DFT results

formula & symmetry & system & functional & remark & mean atomic volume [Å³ per atom] & experiment \\
\hline
zincblende CdSe & F-43m, no. 216 & -2.4% uniaxial strain along [111] & Stillinger-Weber (force field) & - & 27.3 & unstrained CdSe (P63mc): volume 28.05 Å³/atom (diffraction) \\
BiIn4Sb3 & P-43m, no. 215 & - & DFT-PBEsol & - & 35.5 & - \\
Ga7Zn & Fm-3m, no. 225 & - & DFT-r2SCAN & - & 17.3 & - \\
ZrY3 & Pmm2, no. 25 & - & optB88-vdW & - & 29.1 & - \\
GaAl4As5 & I-4m2 & - & DFT-PBEsol & - & 22.8 & - \\
Zn2LiNi2Ca & P-3m1, no. 164 & - & DFT-r2SCAN & - & 16.3 & - \\
NS2O & P-1, no. 2 & at 2 GPa & PET-OMAD-S+D3(BJ) (machine-learned potential) & - & 15.1 & - \\
AgPt & Pm-3m, no. 221 & - & PET-OMat-S (machine-learned potential) & - & 16.6 & - \\
AlSr2O3H & I4mm, no. 107 & - & MACE-MPA-0 (machine-learned potential) & - & 13.2 & - \\
NiCoZr4 & I422, no. 97 & - & DFT-PBEsol & - & 17.6 & - \\
CoTeI & Pmmn, no. 59 & - & rVV10 & - & 27.0 & - \\
PbZr2GeS6Se2 & Cm, no. 8 & - & DFT (LDA) & - & 21.6 & - \\
ZrLa2N3 & P-3m1, no. 164 & - & DFT-HSE06 & - & 15.6 & - \\
La2Pd2ZnHgGa4 & C222 & - & DFT-PBEsol & - & 19.7 & - \\
Fe4TiZr & F-43m, no. 216 & - & DFT-r2SCAN & doubtful & 14.1 & - \\
CuCa & Cmcm, no. 63 & - & DFT-PBEsol & - & 22.8 & - \\